compound & symmetry & case & functional & remark & result & experiment \\
\hline
trigonal RbKPb$_2$As$_2$ & P3m1 & - & r2SCAN+rVV10 & - & calculated widest gap near the Fermi level 0.557 eV; calculated gap between filled and empty levels 0.557 eV & - \\
Ca2Ni & Pnma & - & DFT-PBEsol & - & volume 27.7 Å³ per atom & - \\
NaCdAs & Pnma & (001) surface, 16.0 Å film & optB86b-vdW & - & work function 3.44 eV & - \\
BaSn2Te3 & P-1 & (010) surface, 20.9 Å film & HSE12s & - & calculated smallest direct gap 0.839 eV & - \\
In3Ga2Al3As8 & Cm & neutral Al vacancy (site 3 of 3), 48-atom cell & DFT (r2SCAN) & - & mean outward shift of the defect site's first shell of neighbours -0.558 Å; largest shift of a host atom 2.094 Å & - \\
Mo₂SSeTe₂ & Cm & - & PET-MAD-S 1.6+D3(BJ) (machine-learned potential) & - & volume 22.2 Å³ per atom & - \\
hexagonal Mg$_3$La$_3$IrPd$_2$ & P-62m & - & PET-OMat-S (machine-learned potential) & without LO-TO splitting & highest zone-center phonon 268 cm⁻¹ & - \\
α-GeSe & Pnma & Fe substituting for Ge, 1 in 16 & GW (G₀W₀@r2SCAN) & - & calculated widest gap near the Fermi level 1.323 eV; calculated gap between filled and empty levels 1.323 eV & undoped GeSe (Pnma): band gap = 1.2 eV (optical) \\
NbAsSe5 & - & sheet & r2SCAN+rVV10 & doubtful: the k-mesh, or the interpolation on it, may be too coarse & work function 4.85 eV & - \\
tetragonal Nb$_2$PtPd$_9$ & P4/mmm & neutral vacancy on the Nb sublattice, 24-atom cell, chemical potentials of the pure elements & hybrid DFT (HSE06) & doubtful: it includes the strain energy of another functional's geometry & formation energy 2.89 eV & - \\
orthorhombic TiTa$_6$W$_5$ & Immm & - & DFT (r2SCAN) & - & formation energy -0.08 eV per atom & - \\
rhombohedral Fe$_4$Ni & R-3m & - & DFT-PBEsol & doubtful & density of states within about 0.2 eV of the Fermi level 1.380 states/eV per atom; spin polarisation near the Fermi level -1.24 %; shear modulus (Hill average) 145.4 GPa; Young's modulus (Hill average) 354.4 GPa; elastic constant C11 458.2 GPa; elastic constant C12 122.8 GPa & - \\
orthorhombic SnS (010) surface & P2$_1$2$_1$2$_1$ & 14.8 Å slab & DFT-PBEsol & - & electron affinity 4.10 eV & SnS (Pnma): electron affinity = 3.65 eV (single crystal, 300 K, XPS and IPES) \\
trigonal Y$_6$RhTe$_2$ & P31m & Cl-on-Te substitution, substituted fraction x = 1/6 & DFT (r2SCAN) & doubtful: the cells may differ in a second way, such as a distortion that only some of them made, so their differences needn't come from the stated change & lattice constant a 8.511 Å; mean distance from the doped site to its 9 nearest neighbours 3.336 Å; change in volume per atom 0.530 % & - \\
RhCo2Ni3Al6 & Amm2 & neutral Al-on-Ni antisite (site 2 of 3), 24-atom cell, from the pure elements & hybrid DFT (HSE06) & doubtful: it includes the strain energy of another functional's geometry & formation energy 0.85 eV & - \\
tetragonal Cs$_2$OsO$_2$Cl$_4$ (100) surface & I4/mmm & 3.6 Å slab & hybrid DFT (HSE06) & - & ionization energy 6.79 eV & - \\
Ti3NbC2N2 & Pm & neutral Nb-on-Ti antisite (site 2 of 4), 32-atom cell, from the pure elements & BLYP & doubtful: it includes the strain energy of another functional's geometry & formation energy 1.48 eV & - \\
tetragonal Pt$_2$CuGa & I4/mmm & neutral Cu antisite on the Pt site, 32-atom cell, chemical potentials of the pure elements & DFT (LDA) & doubtful: it includes the strain energy of another functional's geometry & formation energy 0.83 eV & - \\
hexagonal ZnTe (10-10) surface & P6$_3$mc & 7.4 Å slab & DFT-PBEsol & - & surface energy 0.38 J/m² & ZnTe (F-43m): surface energy = 0.56 J/m² ((110) face, fracture energy, fracture experiments) \\
rhombohedral Al$_8$C$_3$N$_4$ & R-3m & Se-on-C substitution (4-fold site), substituted fraction x = 1/12 & DFT (r2SCAN) & - & substitution energy 1.35 eV & - \\
monoclinic CoPtSe$_4$ & P2/m & 2D form, number of layers: 3 & r2SCAN+rVV10 & - & mean distance to the nearest neighbour 2.391 Å; height between the outermost atoms 12.70 Å; mean spacing of the layers 5.045 Å & - \\
orthorhombic LiLaGe$_2$ & Pnma & neutral vacancy on the La sublattice, 32-atom cell, chemical potentials of the pure elements & DFT (r2SCAN) & - & formation energy 3.67 eV & - \\
tetragonal spinel GeCu$_2$O$_4$ & - & Ni-on-Cu substitution, substituted fraction x = 1/8 & DFT-PBEsol & not the ground state; doubtful: it relaxed to a cell whose proportions differ from the given one's by over 8% & density of states within about 0.4 eV of the Fermi level 0.313 states/eV per atom; spin polarisation near the Fermi level -21.41 %; net spin moment of the cell 8.037 μB; largest spin moment on one atom 1.347 μB & - \\
orthorhombic W$_2$Ru$_2$CuNi$_3$ & Fmmm & - & DFT (r2SCAN) & - & bulk modulus 276 GPa & - \\